PBE gives CsKNO8Br in F222, orthorhombic a volume per atom of 18.6 Å3/atom.
When InSb (F-43m) is measured, the volume is 34.12 Å³/atom (diffraction). PBEsol gives zinc-blende indium monoantimonide in F-43m, cubic a volume per atom of 34.3 Å3/atom.
PBEsol predicts that a (100)-oriented PtCu2 surface in I4/mmm, tetragonal (5.5 Å film) has an electronic DOS in a window of about ±0.2 eV centered on the Fermi energy of 0.667 states/eV per atom.
Experiment gives GaAs (F-43m) a surface energy of 0.76 J/m² (single crystal, (110) face, double cantilever beam). PBE gives a (001)-oriented SC16 gallium monoarsenide surface in Pa-3, cubic (7.1 Å film) a γ_surf of 0.21 J m⁻².
PBE gives a neutral N vacancy (site 6 of 6) in GaAl5N6 in Cm (36-atom cell) a total spin magnetic moment of the cell of 1 Bohr magnetons and a maximum spin magnetic moment on a single atom of 0.043 Bohr magnetons.
r2SCAN predicts that hcp elemental thallium (under -1% of biaxial strain in the (0001) plane) has an electronic DOS in a window of about ±0.4 eV centered on the Fermi energy of 0.435 states/eV per atom.
PBE+D3(BJ) gives a two-dimensional structure of LuLaTe6 in Amm2, orthorhombic (2 layers) (remark: doubtful) a work function Φ of 4.85 eV.
PBEsol+D3(BJ) predicts that a (11-20)-oriented ordered Mg0.5Zn0.5Te surface in P3m1, trigonal (11.0 Å film) has an ionization potential of 5.54 eV.